When CuCrO2 (space group Cmcm, #63) (ε_[100] = +3%, uniaxial) is calculated with HSE06 hybrid DFT, the highest spin moment of any atom is 2.855 μB. In experiments on unstrained CuCrO2 (R-3m), the ordered moment is 2.8 μB (single crystal, for Cr, 5 K, neutron diffraction).